Simulation summary

monoclinic Co<sub>2</sub>Li<sub>2</sub>O<sub>6</sub>Te in #12 was studied in PBE+U, where its magnetic moment equals 0.55 μB per atom.

Within B3PW91, zincblende MgTe (under an applied pressure of 4.5 GPa) is found to have a calculated smallest direct gap of 4.150 eV. In the lab, MgTe (F-43m) at ambient pressure shows a band gap of 3.6 eV.